Computed values

According to DFT (r2SCAN), Zr2VAl3 (space group R-3m) has a largest atomic moment of 2.08 μB, a magnetisation of 0.00 T, a size of the spin polarisation at Fermi level of 0.00 % and a lead of parallel spins over the best other order of -346 meV per magnetic atom.
According to hybrid DFT (HSE06), orthorhombic PbZn2GeN4 (space group Pmn21) has a calculated band gap of 1.02 eV.
According to r2SCANh, Ti7Sn16GeO32 (space group I222) has a formation energy of -2.12 eV/atom.
According to DFT (r2SCAN), monoclinic CsTl3Se2 (4 0 1) (space group C2/m) has a surface energy of 0.15 J/m2.
According to DFT (r2SCAN), monoclinic Pt2Bi3Sb (space group P21) has a bulk modulus of 97 GPa.
According to DFT (r2SCAN), orthorhombic ZrTi2N (space group Cmmm) has a bulk modulus of 148 GPa.
At the DFT (r2SCAN) level, tungsten aluminium boride MAB phase (0 1 0) shows a surface energy of 2.13 J/m2.
At the DFT (r2SCAN) level, Hf2Rh3In2 (space group R3m) shows a shear modulus of 58 GPa and a Young's modulus of 154 GPa.
At the r2SCAN+rVV10 level, trigonal Na2SrO2 (space group P-3m1) shows a magnetic moment of 0.00 μB/atom.
At the DFT (r2SCAN) level, orthorhombic rubidium metaarsenite (space group Pbcm) shows a volume of 19.9 Å³/atom. In the lab, RbAsO2 (Pbcm) shows a volume of 19.13 Å³/atom (diffraction).
At the DFT (r2SCAN) level, Mn4FeGa (space group Cmmm) shows a volume of 13.7 Å³/atom.
According to DFT (r2SCAN), orthorhombic NbVP (2 1 0) (space group Pnma) has a surface energy of 1.95 J/m2.
According to DFT (r2SCAN), Fe5AlSi4 (space group P21) has a bulk modulus of 192 GPa.
At the RPBE level, tetragonal Pd5InAs (1 1 2) (space group P4/mmm) shows an adsorption energy of whole H2S in RPBE of -0.36 eV.
At the the study of doping limits (r2SCAN, against HSE06's band edges) level, Ag2MgGeS4 (space group Pc) shows a p-type doping limit above the valence-band top of 0.55 eV and a n-type doping limit below the conduction-band bottom of 0.94 eV.
According to hybrid DFT (HSE06), beta-NaFeO2-type LISe has a calculated band gap of 2.63 eV. Measurements on LiInSe2 (Pna21) find a band gap of 2.83 eV (298 K).